Zn4Cd6SeSTe8 [P1], +1% biaxial strain in the (001) plane by Stillinger-Weber (force field) → V/N 30 Å³ per atom
CdGePAs [C2] by r²SCAN → V/N 24 Å³ per atom
Al4B2N2As3P [P1], at p = 15 GPa by PET-OMAD-S (machine-learned potential) → V/N 13 Å³ per atom
Rb2CdGeSe4 [I-4] by r²SCAN → V/N 33 Å³ per atom
PdTe5 [C2/m], -2% biaxial strain in the (001) plane by r²SCAN → V/N 29 Å³ per atom
WReS2Te2 [Cm] by LDA → V/N 21 Å³ per atom
Pt6CuSb [I4/mmm] by r2SCAN+SOC → V/N 15 Å³ per atom
K2TaNbO6 [Cm], -1% strain applied along the [001] axis by PBEsol → V/N 13 Å³ per atom
InRuO3 [Pnma] by r²SCAN → V/N 11 Å³ per atom
AuAlSe2 [I-42d] by r²SCAN → V/N 24 Å³ per atom
AuAlTeSe [P4mm] by r²SCAN → V/N 22 Å³ per atom
Sr3Nb2O8 [R-3m] by r²SCAN → V/N 16 Å³ per atom
Sn2SSe [P4/mmm] by AM05 → V/N 25 Å³ per atom
h-BN [P63/mmc], -1.5% biaxial strain in the (0001) plane by r2SCAN+rVV10 → V/N 9 Å³ per atom [observed: unstrained BN (P63/mmc): volume 9.04 Å³/atom (diffraction)]
Sr2RuFeO6 [C2/m], -1% strain applied along the [100] axis by PBEsol (remark: doubtful) → V/N 11 Å³ per atom
Na2PtC6N6 [P-31m] by PBEsol → V/N 17 Å³ per atom